{"compound": "monoclinic C1 Si4 Sn3", "space_group": "Pm", "system": "uniaxial strain ε = +2.4% along [100]", "method": "LDA", "mean density of states in a window of roughly ±0.2 eV centred on EF [states/eV per atom]": 0.233}
{"compound": "orthorhombic O4 Si1 Sn1", "space_group": "Cmmm", "system": "under biaxial strain of -1.5% in the (001) plane, other dimensions fixed", "method": "PBEsol", "nearest-neighbor distance averaged over all atoms [Å]": 1.825, "shortest bond length from Si to its first coordination sphere [Å]": 1.741, "distance from Si to its farthest first-shell neighbor [Å]": 1.861}
{"compound": "orthorhombic Fe3 Ni2", "space_group": "Immm", "method": "PBE", "E_f [eV per atom]": 0.0}
{"compound": "cubic Cu3 K1 Mn1 S4", "space_group": "P4̄3m", "system": "under biaxial strain of +1.5% in the (001) plane, other dimensions fixed", "method": "PBEsol", "total magnetic moment per atom [μ_B/atom]": 0.3}
{"compound": "monoclinic Hf1 O8 Si1 Sn2", "space_group": "C2/m", "method": "SevenNet-0+D3(BJ) (machine-learned potential)", "mean atomic volume [Å³ per atom]": 11}
{"compound": "monoclinic As3 Ga1 In3 Sb1", "space_group": "Pm", "system": "-1.5% biaxial strain parallel to (001)", "method": "PBE", "mean atomic volume [Å³ per atom]": 29}
{"compound": "trigonal As2 Ca1 Cd2", "space_group": "P3̄m1", "method": "r²SCAN", "remark": "without LO-TO splitting", "highest-frequency Γ mode without LO–TO splitting [cm-1]": 189}
{"compound": "hexagonal Nb2 P3 Ta1", "space_group": "P6̄m2", "method": "PET-OMAD-S (machine-learned potential)", "lowest optical-branch frequency at the BZ center (negative for an imaginary mode) [cm-1]": 133.4}
{"compound": "SC16 GaAs", "space_group": "Pa3̄", "system": "under an applied pressure of 1 GPa", "method": "PET-OMat-S (machine-learned potential)", "lowest optical-branch frequency at the BZ center (negative for an imaginary mode) [cm-1]": 61.64}
{"compound": "tetragonal Bi2 O6 Pb1 Sn1", "space_group": "P4/mmm", "method": "PBE", "E_f [eV per atom]": -0.8}
{"compound": "monoclinic Co1 Ni1 Si2", "space_group": "P2₁", "system": "+2% strain along the [001] axis, no transverse cell relaxation", "method": "LDA", "mean density of states in a window of roughly ±0.2 eV centred on EF [states/eV per atom]": 0.394, "E_strain [meV per atom]": 4.297, "longitudinal stress in uniaxial tension (+) or compression (−) [GPa]": 6.375}
{"compound": "tetragonal N2 V1 Zr1", "space_group": "P4/mmm", "method": "r²SCAN", "mean density of states in a window of roughly ±0.2 eV centred on EF [states/eV per atom]": 0.438, "⟨vF⟩ [10⁵ m/s]": 4.105}
{"compound": "trigonal Hf1 S1 Se1", "space_group": "P3m1", "system": "under biaxial strain of +1% in the (0001) plane, other dimensions fixed", "method": "PBE+D3(BJ)", "nearest-neighbor distance averaged over all atoms [Å]": 2.587, "shortest bond length from Se to its first coordination sphere [Å]": 2.677, "distance from Se to its farthest first-shell neighbor [Å]": 2.677}
{"compound": "GaAlPSb", "space_group": "I212121", "method": "PBEsol", "computed smallest valence-to-conduction band gap at the same k-point [eV]": 0.400}
{"compound": "2H-WSe₂", "space_group": "P6₃/mmc", "method": "rev-vdW-DF2", "mean atomic volume [Å³ per atom]": 21, "measured": "volume = 20.26 Å³/atom (diffraction)"}
{"compound": "Y2ScInN4", "space_group": "R3m", "system": "+2.4% biaxial strain in the (11-20) plane", "method": "PBEsol", "directionally averaged hole effective mass (harmonic mean) [m_e]": 0.438, "E_strain [meV per atom]": 16.49, "average in-plane stress (tensile positive) [GPa]": 8.307}